Sc2NSe [P63/mmc] by DFT-r2SCAN => rms group velocity of electrons at the Fermi energy 3.93 10⁵ m/s, unscreened plasma frequency along a 4.24 eV, Drude plasma frequency for E ∥ b 4.24 eV, plasma frequency ωp along c 1.03 eV
Rb2Tl2HgMn5Te8 [Pba2] by r2SCAN+rVV10 => average volume per atom 32.1 Å^3/atom
GeSi4O2S4 [I-4m2], carriers: both by full matrix elements in PBEsol, on HSE06's bands => full-matrix-element electron mobility 91 cm²/(V s), mobility of holes computed using the full matrix elements 25 cm²/(V s)
Sc2O3 [R-3c], temperature: 300, grain: 20 by DFT-r2SCAN => lattice thermal conductivity κL in the c direction at 300 K from the phonon BTE with the r2SCAN functional 15.72 W/m·K; vs measured: Sc2O3 (Ia-3): thermal conductivity = 17 W/(m K) (polycrystal, 300 K)
MgBe2Al2N4 [P-3m1] by DFT-HSE06 => E_f -1.21 eV atom⁻¹
CaGa2O4 [P21/m] by DFT-r2SCAN => average volume per atom 11.8 Å^3/atom; vs measured: CaGa2O4 (P21/c): volume = 13.29 Å³/atom (diffraction)
AgInSnSe4 [I-4] by r2SCAN+rVV10 => bulk modulus B0 30 GPa
Tm3Lu5O12 [R-3], temperature: 300 by DFT-r2SCAN => lattice thermal conductivity κL in the c direction at 300 K from the phonon BTE with the r2SCAN functional 13.69 W/m·K
GaAl4As5 [I-4], start: r²SCAN by GW (G0W0 from r2SCAN) => calculated bandgap 2.41 eV
CsKPdC2 [P41212], temperature: 300 by DFT-r2SCAN => lattice thermal conductivity along the most conductive direction at 300 K (BTE, r2SCAN) 2.73 W/m·K, direction-averaged phonon thermal conductivity of the isotopically pure crystal at 300 K from the Boltzmann transport equation with r2SCAN 2.06 W/m·K, Γ_4ph/Γ_total of heat-carrying phonons at 300 K (r2SCAN, BTE) 17.8 %, thermal-conductivity-weighted median phonon mean free path at 300 K from r2SCAN BTE calculations 6.5 nm, κ_lat along the a axis at 300 K from the phonon Boltzmann equation in r2SCAN 2.73 W/m·K, κph(300 K) parallel to b from the Peierls–Boltzmann equation at the r²SCAN level 2.73 W/m·K
Na2LiMgB6C6 [R3] by DFT-r2SCAN => theoretical density 2.32 g/cc, E_hull (compound itself excluded from the hull) 53 meV atom⁻¹, atomization energy per atom 5.70 eV atom⁻¹, DOS(EF) 0.18 per eV per atom
Y6Bi5Te7 [C222] by r2SCAN+rVV10 => charge-current spin polarization Pj (majority spin positive) 0.00 %, rms group velocity of electrons at the Fermi energy 12.72 10⁵ m/s, minimum plasma frequency over all directions 0.76 eV, ρλ figure of merit 33.9 10⁻¹⁶ Ω m², product of bulk resistivity and mean free path along the most favourable axis 20.8 10⁻¹⁶ Ω m², worst-axis ρλ product 791.0 10⁻¹⁶ Ω m²
Cu9Al3Ge [P-43m] by DFT-PBEsol => E_f -0.16 eV atom⁻¹
K2NpO4 [I4/mmm] by r2SCAN+U => net spin moment 0.00 μ_B/atom
AlGeO3 [P-31m], temperature: 300 by Boltzmann equation in PET-MAD, on a structure that the potential relaxed and DFT didn't => isotropic average of the lattice thermal conductivity κl at 300 K from MLP-based BTE calculations 35.34 W/m·K, largest eigenvalue of the κl tensor at 300 K (MLIP + BTE) 40.49 W/m·K, lowest directional lattice thermal conductivity at 300 K from the Boltzmann transport equation with a machine-learning interatomic potential 25.04 W/m·K, κL anisotropy (max/min) at 300 K from the phonon BTE with an ML potential 1.62, isotopically pure mean κL at 300 K (MLIP, BTE) 36.61 W/m·K, average phonon broadening relative to mode frequency at 300 K from the BTE with a machine-learning force field 0.66 %
TaV2O6(PO4) [P4/n] by r2SCAN+U => shear modulus μ 47 GPa, E 104 GPa